According to r2SCAN+rVV10, half-Heusler CoZrSb has a cohesive energy E_coh of 5.37 eV per atom.
At the LDA level, rock salt barium selenide shows a bulk modulus B0 of 44 GPa. Experimentally, it has a bulk modulus of 41.5 GPa.
At the r2SCAN+rVV10 level, 1T-platinum(IV) sulfide (remark: without LO-TO splitting) shows a highest optical phonon frequency at Γ of 344 cm⁻¹. Experiment gives PtS2 (P-3m1) a highest zone-centre phonon of 343 cm⁻¹ (film, Raman).
At the r2SCAN level, spinel cadmium chromite [Fd-3m, #227] (remark: in its own antiferromagnetic order) shows a magnetic moment of 0.00 μB per atom.
At the revPBE level, CoGa3 intermetallic [P42/mnm, #136] shows a heat of formation of -0.24 eV per atom. Experiment gives CoGa3 (P42/mnm) a formation enthalpy of -117.6 kJ/mol, or -0.3047 eV/atom (powder, 298 K, direct synthesis calorimetry).
According to r2SCAN, rock-salt LaS [Fm-3m] has a lattice parameter a of 5.895 Å. As measured, it has a = 5.854 Å.
At the r2SCANh level, brucite Mg(OH)2 [P-3m1] shows a high-frequency dielectric constant ε∞ of 2.45. In experiments on it, the electronic permittivity is 2.5 (brucite, single crystal, along c, square of measured refractive index).
At the r2SCAN+D4, Reuss's bound, as under hydrostatic pressure level, diopside (calcium magnesium metasilicate) [C2/c, #15] shows a bulk modulus B0 of 116 GPa. As measured, CaMgSi2O6 (C2/c) has a bulk modulus of 108 GPa (diopside).